Computed values

At the PBE level, AuCoFe2 (P4/mmm, No. 123) shows a magnetic moment per atom of 1.81 μ_B/atom.
At the PBEsol level, GaSb (+1% biaxial strain in the (001) plane) shows a crystal density of 5.511 g/cc, an average distance from each atom to its closest neighbor of 2.656 Å, a shortest Sb nearest-neighbour distance of 2.656 Å, a longest center-to-vertex distance in the Sb coordination polyhedron of 2.656 Å and a lattice strain perpendicular to the (001) planes of -0.902 %. When unstrained GaSb (zincblende, F-43m) is measured, the density is 5.614 g/cm³.
According to r2SCAN, Ni2In-type InCu2 has a mean density of states in a window of roughly ±0.2 eV centred on EF of 0.172 states/eV per atom.
According to PBE+U, LiFe2P2O8 (Cm) has a volume per atom of 10.8 Å^3/atom.
At the PBEsol level, rammelsbergite (NiAs2) (Pnnm) (+2.4% uniaxial strain along [010]) (remark: without LO-TO splitting) shows a highest phonon wavenumber at q = 0 (without LO–TO splitting) of 279 1/cm.
According to HSE06@PBE, K2SeBr6 (Fm-3m, No. 225) (-1% uniaxial strain along [111]) has a calculated minimum direct energy gap of 2.705 eV.
At the PBE0 level, Al4PAs3 (Pmm2) shows a calculated minimum direct energy gap of 2.787 eV.
According to r2SCAN+rVV10, InGa3Se3S (P3m1) (+1% uniaxial strain along [0001]) has a volume per atom of 25.2 Å^3/atom.
According to PBE+D3(BJ), TaScCl8 (P2, No. 3) (+2% biaxial strain in the (001) plane) (remark: doubtful) has a volume per atom of 27.5 Å^3/atom.
At the r2SCAN level, W2S3Se (P-6m2) (P-6m2 order with 15% unlike pairs) (remark: doubtful: it includes the strain energy of another functional's geometry) shows a total energy with respect to the P-3m1 configuration with 20% unlike-atom pairs of 1.121 meV per atom.
At the PBEsol level, ordered CdSe0.5Te0.5 (P-4m2, No. 115) shows a calculated energy band gap of 0.40 eV.
According to PW91, Mn3SnC (Pm-3m) has a mean density of states in a window of roughly ±0.2 eV centred on EF of 0.797 states/eV per atom, a spin polarisation of the electronic states near the Fermi level of -36.58 % and a largest atomic spin magnetic moment of 1.062 Bohr magnetons. As measured, it has an ordered moment of 2.4 μB (cubic antiperovskite, powder, for Mn, neutron diffraction).
At the r2SCAN level, TaZrYLu (Pmm2, No. 25) (-0.75% biaxial strain in the (001) plane) shows a mean density of states in a window of roughly ±0.2 eV centred on EF of 0.997 states/eV per atom, an average Fermi velocity of 2.605 10⁵ m/s, a strain energy per atom of 1.530 meV per atom and an average of the two in-plane principal stresses (tension taken as positive) of -1.115 GPa.
According to PBE, VMnAsSb (P3m1, No. 156) (at 2 GPa) has a magnetic moment per atom of 0.88 μ_B/atom.
At the optB88-vdW level, PbO (P63/mmc, No. 194) shows a volume per atom of 18.2 Å^3/atom. In experiments on PbO (P4/nmm), the volume is 19.88 Å³/atom (300 K, diffraction).
At the r2SCAN level, NbPb2AlO6 (Pmm2, No. 25) shows a crystal density of 8.505 g/cc, an average distance from each atom to its closest neighbor of 2.032 Å, an a of 3.933 Å, a cell parameter along the b axis of 7.817 Å, a c of 4.003 Å and a mean bond length between the Al site and its 6 nearest neighbours of 1.966 Å.
According to PBE, CaAl2C2 (P2/m) (remark: without LO-TO splitting) has a highest phonon wavenumber at q = 0 (without LO–TO splitting) of 864 1/cm.
At the HSEsol level, an ultrathin sheet of WTe2 (+2% biaxial strain in its plane) shows an electron affinity χ of 3.74 eV.
At the PBEsol level, spinel Co2NiS4 shows an E_f of -0.60 eV atom⁻¹.
At the r2SCAN level, ordered Hf0.2Ti0.8N (I4/m, No. 87) shows a mean density of states in a window of roughly ±0.2 eV centred on EF of 0.439 states/eV per atom.
According to TPSS, ordered Zr0.5Ti0.5O2 (P-4m2, No. 115) (remark: doubtful) has a harmonic average of the effective mass of holes over crystal directions of 1.165 m_0.
At the PBE level, InSc3O6 (R3, No. 146) (-1.2% uniaxial strain along [0001]) shows an a of 5.434 Å, a c of 14.33 Å, a crystal density of 4.698 g/cc, an average distance from each atom to its closest neighbor of 2.085 Å, a shortest O nearest-neighbour distance of 2.076 Å and a longest center-to-vertex distance in the O coordination polyhedron of 2.300 Å.
At the HSE06@PBE level, GaN shows a calculated energy band gap of 3.21 eV. Experimentally, GaN (P63mc) has a band gap of 3.4 eV (hexagonal).
According to PBEsol, ordered NiGe0.5Si0.5 (Pmc21, No. 26) (remark: doubtful: it includes the strain energy of another functional's geometry) has an E_f of -0.44 eV atom⁻¹.